Simulation summary

magnesium chromite (space group Fd-3m) by r2SCAN -> bulk modulus 188 GPa [measured: bulk modulus = 189 GPa (spinel)]
Ba4 N1 O13 Ti6 (space group I4/mmm) by r2SCAN -> calculated band gap 0.00 eV